First-principles data

DFT-r2SCAN predicts that NiPt4 (space group C2/m) has a net spin moment of 0.3 μB per atom. DFT-HSE06 predicts that rhombohedral ordered GaP0.5Sb0.5 (space group R3m, no. 160) (-2.4% (0001) biaxial strain) has a calculated minimum vertical band gap of 0.353 eV, a strain energy per atom of 13.94 meV per atom and a half-trace of the in-plane stress tensor (compression negative) of -3.964 GPa. DFT-r2SCAN predicts that monoclinic AgKAsCl6 (space group C2, no. 5) has an a of 7.054 Å, a lattice constant b of 11.37 Å, a crystal density of 2.739 g/cm^3, an average nearest-neighbor distance of 2.480 Å and a conventional unit cell angle β of 95.04 deg. DFT (LDA) predicts that scheelite WSrO4 has an average volume per atom of 14 Å³ per atom. optB88-vdW predicts that Cs3TlF4 (space group R3m) (+1% biaxial strain in the (0001) plane) has an average volume per atom of 25 Å³ per atom. MACE-MPA-0 (machine-learned potential) predicts that D022 NbAl3 (space group I4/mmm) (-2.4% biaxial strain in the (110) plane) has a strain energy per atom of 25.10 meV per atom and a half-trace of the in-plane stress tensor (compression negative) of -11.46 GPa. PET-MAD-S 1.6 (machine-learned potential) predicts that orthorhombic ordered Mg0.25Zn0.75O (space group Cmmm, no. 65) (uniaxial strain ε = -2.4% along [100]) has a strain energy per atom of 4.145 meV per atom and a longitudinal stress in uniaxial tension (+) or compression (−) of -5.902 GPa. DFT-HSE06 predicts that cubic CdF2 (uniaxial ε_[111] = -2.25%, ε⊥ = 0) has a calculated minimum vertical band gap of 5.737 eV. As measured, unstrained CdF2 (Fm-3m) has a smallest direct gap of 8.4 eV. DFT-r2SCAN predicts that rhombohedral ordered Cd0.5Zn0.5S (space group R3m, no. 160) (uniaxial strain ε = -1.6% along [0001]) has an average volume per atom of 22 Å³ per atom. DFT-r2SCAN predicts that InSiP (space group R3m) (remark: doubtful) has an electron effective mass of 0.31 mₑ. PET-OMat-S (machine-learned potential) predicts that orthorhombic ordered In0.6Al0.4P0.8Sb0.2 (space group Imm2, no. 44) (remark: without LO-TO splitting) has a highest-frequency Γ mode without LO–TO splitting of 392 1/cm. r²SCAN+rVV10 gives Sr2HfS4 (space group I4/mmm) an electron effective mass of 0.26 mₑ.